Simulation summary

HfPtSe2Te2, sheet by r2SCAN => computed bandgap energy 0.37 eV
Hf4ZrN5 (space group No. 71), +1.5% isotropic strain within the (001) plane by PBEsol => volume 11.6 Å3/atom
GaGeSbSe4 (space group No. 119), under an applied pressure of 6 GPa by LDA => electronic DOS in a window of about ±0.2 eV centered on the Fermi energy 0.289 states/eV per atom
Ta3CN2 (space group No. 38), -3.6% (001) biaxial strain, out-of-plane dimension fixed by RPBE => electronic DOS in a window of about ±0.2 eV centered on the Fermi energy 0.203 states/eV per atom
CuAlO2 (space group No. 122), +2.4% isotropic strain within the (001) plane by rigid-ion Morse (force field) => energy difference ΔE with respect to the unstrained lattice 3.418 meV/atom, average in-plane stress (tensile positive) 2.292 GPa
KTaO3 (space group No. 221), +2.4% (111) biaxial strain, out-of-plane dimension fixed by r2SCAN => energy difference ΔE with respect to the unstrained lattice 20.51 meV/atom, average in-plane stress (tensile positive) 10.59 GPa
15R-ZnS by PET-MAD-S 1.6 (machine-learned potential) => ΔE (vs. P63mc phase) 0.18 meV/atom
antiperovskite MgCNi3, under an applied pressure of 6 GPa by r2SCAN => computed bandgap energy 0.00 eV [measured: MgCNi3 (Pm-3m) at ambient pressure: band gap = 0 eV (a metal, no gap)]